| Formula | Space group | System | Method | Volume [A^3/atom] | lab value |
|---|---|---|---|---|---|
| SnGe3S8 | P1, No. 1 | - | GGA-PBEsol | 24 | - |
| Cu3Zn | Pmm2 | - | GGA-PBEsol | 12 | - |
| orthorhombic tridymite (SiO2) | C2221 | +1.6% uniaxial strain along [100] | SCAN+rVV10 | 15 | unstrained SiO2 (C2221): volume 15.08 Å³/atom (diffraction) |
| Li3Nb2VCo3Al3 | Imm2 | - | PET-OMat-S+D3(BJ) (machine-learned potential) | 12 | - |